1. LiRhSi2 (#129): GGA-PBEsol volume 14.3 Å³ per atom
2. SmCo3B2 (P6/mmm), -1.2% uniaxial strain along [0001]: PET-OMat-S (machine-learned potential) volume 11.1 Å³ per atom [experimental value: unstrained SmCo3B2 (P6/mmm): volume = 11.29 Å³/atom (diffraction)]
3. TiO2 (#194): Buckingham (force field) volume 25.5 Å³ per atom [experimental value: TiO2 (P42/mnm): volume = 10.40 Å³/atom (diffraction)]
4. InGa3Sb2As2 (P3m1): AM05 volume 27.7 Å³ per atom
5. Cs2LiMnH6 (P-3m1): MS-B86bl volume 17.6 Å³ per atom
6. Cu2CrSiSe4 (#31), biaxially strained by +2.4% in the (100) plane: r²SCAN volume 22.0 Å³ per atom
7. Pt5Ag (#123), biaxially strained by +1.6% in the (100) plane: GGA-PBEsol volume 15.5 Å³ per atom
8. CMn2 (#164): r²SCAN volume 10.4 Å³ per atom